Within optB88-vdW, CsLi5Bi2 in P3m1 is found to have a calculated energy gap of 0.00 eV.
rock-salt sodium bromide in Fm-3m (+1% axial strain in the [110] direction) was studied in r²SCAN, where its calculated energy gap equals 4.98 eV. In the lab, unstrained NaBr (Fm-3m) shows a band gap of 7.1 eV.
Within DD-r2SCANH, Li2S2ScSe2Tl in P1 (ε = -2.25% along [010], all other strain components zero) is found to have a calculated energy gap of 2.99 eV.
AsMg4P2Rb in P4/mmm (+3.6% axial strain in the [100] direction) was studied in HSE06, where its calculated energy gap equals 1.80 eV.
GeFBr in Pmn21 was studied in HSE06, where its calculated energy gap equals 3.78 eV.
Within PBEsol+DMFT, CrPt4V in Pmmm (-1.5% axial strain in the [010] direction) is found to have a calculated energy gap of 0.00 eV.
Within LDA, WO3 in Pm-3m is found to have a calculated energy gap of 0.56 eV. Experiment gives WO3 (P21/c) a band gap of 2.8 eV (approximate).
Ir3PtSi4 in P4/mmm was studied in WC, where its calculated energy gap equals 0.00 eV.
zinc silicate-III (+1% isotropic strain within the (010) plane) was studied in PBEsol, where its calculated energy gap equals 2.73 eV. When unstrained Zn2SiO4 (willemite, R-3) is measured, the band gap is 5.4 eV.
Within HSE06, InPb in P4/mmm (same cell size and shape as InSn) is found to have a calculated energy gap of 0.00 eV. Experimentally, unstrained InPb (phase not stated) has a band gap of 0 eV (a metal, no gap).
Ga2InP3 in P3m1 (-0.8% isotropic strain within the (0001) plane) was studied in PBEsol, where its calculated energy gap equals 0.97 eV.
Within PBEsol, B2MoTa in C2 is found to have a calculated energy gap of 0.00 eV.
Within HSE06, MgNi2O3 in C2/m is found to have a calculated energy gap of 4.97 eV.
ordered Cd0.6Hg0.4Se in R3m (-0.5% isotropic strain within the (10-10) plane) was studied in PBEsol, where its calculated energy gap equals 0.00 eV.
Within LDA, wurtzite-derived Mg2N3P is found to have a calculated energy gap of 3.59 eV. As measured, it has a band gap of 5.0 eV (powder, diffuse reflectance).
hexagonal delafossite CuO2Sc (+1% axial strain in the [0001] direction) was studied in r²SCAN, where its calculated energy gap equals 2.56 eV. When unstrained CuO2Sc (phase not stated) is measured, the optical gap is 3.3 eV.
C4Si3Ti in Amm2 (+0.75% axial strain in the [010] direction) was studied in LDA, where its calculated energy gap equals 1.35 eV.
Within B3PW91, Cs2PdH4 in P42/mnm (+2.4% uniaxial strain along [001]) is found to have a calculated energy gap of 4.59 eV.
HfTiSi2C4 in P3m1 was studied in AM05, where its calculated energy gap equals 0.96 eV.
Within r²SCAN, CSi5 in C2/m is found to have a calculated energy gap of 0.00 eV.
Within SOGGA11, yttrium niobate in P2/c is found to have a calculated energy gap of 3.85 eV. As measured, YNbO4 (C2/c) has a band gap of 4.4 eV (transmittance).
LaCoO3 in R-3c was studied in PBEsol+DMFT, where its calculated energy gap equals 0.36 eV. Measurements on it find a band gap of 0.3 eV (at an unstated temperature, by optical conductivity).
Within PBE0, Ba2Bi2Cd in Cmc21 is found to have a calculated energy gap of 0.97 eV.
Within LDA, MgPt2SnSr in I-4m2 is found to have a calculated energy gap of 0.00 eV.
AgLa2 in P4/mmm was studied in r2SCAN+D3(BJ), where its calculated energy gap equals 0.00 eV.
Within LAK, SnGeSSe in Cm is found to have a calculated energy gap of 0.50 eV.
hafnium oxide in Pca21 (-4.5% axial strain in the [001] direction) was studied in GLLB-SC, where its calculated energy gap equals 7.28 eV. In experiments on unstrained HfO2 (monoclinic, P21/c), the band gap is 5.7 eV.
Within HSE06, NaTlS2 in P-6m2 (on the lattice of NaTlSe2) is found to have a calculated energy gap of 1.26 eV.
Within PBEsol, Ag3Pd4 in I4/mmm (same cell size and shape as Au4Ag3) is found to have a calculated energy gap of 0.00 eV.
ScSiTe3 in P-31m was studied in DD-r2SCANH, where its calculated energy gap equals 1.32 eV.
CdF6GaIn in P312 was studied in evGW0@r2SCAN, where its calculated energy gap equals 5.79 eV.
Within SCAN0, In2MgO6Sn in R3 (+0.5% axial strain in the [1-100] direction) is found to have a calculated energy gap of 4.51 eV.